First-principles data

In experiments on Ni (Fm-3m), the volume is 10.94 Å³/atom (diffraction). When fcc nickel is calculated with PW91, the mean atomic volume is 10.9 Å³ per atom.
When Sc3InN4 in Pm-3m (-0.8% biaxial strain in the (001) plane) is calculated with DFT-PBE, the mean atomic volume is 11.8 Å³ per atom.
When GeSSe in P3m1 (-0.8% biaxial strain in the (0001) plane) is calculated with PBE+D3(BJ), the mean atomic volume is 20.5 Å³ per atom.
When Li5SbO5 (C2/m) is measured, the volume is 9.64 Å³/atom (diffraction). We ran DFT-PBE on Li5SbO5 in C2/m and found that its mean atomic volume is 10.0 Å³ per atom.
We ran DFT-PBE on GeCuPF in P4/mmm and found that its mean atomic volume is 15.3 Å³ per atom.
We ran DFT (LDA) on GeSnO2 in P4mm and found that its mean atomic volume is 14.6 Å³ per atom.
We ran DFT-PBEsol on the indium gallium aluminum selenide InGa2AlSe6 in R3 (+1.6% biaxial strain in the (0001) plane) and found that its mean atomic volume is 22.4 Å³ per atom.
When ScBi3O6 in P-3m1 is calculated with DFT-PBE, the mean atomic volume is 16.5 Å³ per atom.
We ran TPSS on the Ru-Ni-Al compound RuNiAl2 in Cmmm and found that its mean atomic volume is 12.6 Å³ per atom.
When SnTa4C3Ge2 in P3m1 is calculated with PET-MAD-S 1.6 (machine-learned potential) (remark: doubtful: it relaxed to a cell whose proportions differ from the given one's by over 8%), the mean atomic volume is 17.3 Å³ per atom.
Experiment gives unstrained GeFe2O4 (Fd-3m) a volume of 10.63 Å³/atom (diffraction). We ran DFT-PBE on GeFe2O4 in Fd-3m (+0.8% uniaxial strain along [111]) and found that its mean atomic volume is 10.8 Å³ per atom.
When TaNiAs in Pnma is calculated with DFT-PBE, the mean atomic volume is 14.3 Å³ per atom.
We ran DFT (LDA) on AgIn in R-3m (+3% biaxial strain in the (0001) plane) and found that its mean atomic volume is 19.8 Å³ per atom.
We ran PET-OMAD-S (machine-learned potential) on SnMgSiGeN4 in Cm (+2% biaxial strain in the (001) plane) and found that its mean atomic volume is 13.0 Å³ per atom.
We ran PET-OMat-S (machine-learned potential) on the Ta-W-Nb compound TaW2Nb in F-43m and found that its mean atomic volume is 17.1 Å³ per atom.
We ran r2SCAN+SOC on the cadmium gallium nitride Cd3GaN in Pm-3m and found that its mean atomic volume is 19.2 Å³ per atom.
When ZrWMo2S8 in Pmm2 (-1% uniaxial strain along [100]) is calculated with PBE+D3(BJ), the mean atomic volume is 18.1 Å³ per atom.
We ran SCAN on AlBN2 in P3m1 and found that its mean atomic volume is 8.2 Å³ per atom.
When unstrained CuS (P63/mmc) is measured, the volume is 17.04 Å³/atom (diffraction). When cupric sulfide in P42/mmc (+1.6% uniaxial strain along [100]) is calculated with MACE-MPA-0 (machine-learned potential), the mean atomic volume is 18.2 Å³ per atom.
When RuTe2 (Pa-3) is measured, the volume is 21.75 Å³/atom (diffraction). When cubic ruthenium ditelluride is calculated with DFT (r2SCAN), the mean atomic volume is 22.3 Å³ per atom.
When the hafnium molybdenum niobium nitride Hf3MoNb2N6 in P-3m1 is calculated with DFT (r2SCAN), the mean atomic volume is 11.0 Å³ per atom.
When W2S3Se in P3m1 (at 1.5 GPa) is calculated with PBE+D3(BJ), the mean atomic volume is 17.5 Å³ per atom.
When Zn4SeTe3 in Pm is calculated with DFT (LDA), the mean atomic volume is 25.9 Å³ per atom.
We ran PBE+D3(BJ) on AuSe2NbO7 in Cmcm and found that its mean atomic volume is 14.2 Å³ per atom.
In the lab, CaO (Fm-3m) shows a volume of 13.92 Å³/atom (298 K, diffraction). When rock-salt calcia in Fm-3m is calculated with rigid-ion Morse (force field), the mean atomic volume is 13.6 Å³ per atom.
We ran DFT-PBEsol on the indium gallium sulfide In3GaS6 in R3 (+1.5% biaxial strain in the (0001) plane) and found that its mean atomic volume is 21.2 Å³ per atom.
We ran PET-OMat-S (machine-learned potential) on Zr5TiN6 in Pmmm and found that its mean atomic volume is 11.8 Å³ per atom.
When Pb5STe4 in I4/mmm (at 1 GPa) is calculated with DFT-PBEsol, the mean atomic volume is 31.3 Å³ per atom.
When Ga2SeTe2 in R-3m is calculated with rev-vdW-DF2, the mean atomic volume is 25.1 Å³ per atom.
We ran CHGNet 0.3.0 (machine-learned potential) on the niobium vanadium oxide NbVO4 in I-4m2 (at 5 GPa) and found that its mean atomic volume is 12.3 Å³ per atom.
When GeCd3Zn2O6 in P3m1 is calculated with MACE-MPA-0 (machine-learned potential), the mean atomic volume is 14.9 Å³ per atom.
When AlBNP in P-6m2 is calculated with rVV10 (remark: doubtful: it relaxed to a cell whose proportions differ from the given one's by over 8%), the mean atomic volume is 15.4 Å³ per atom.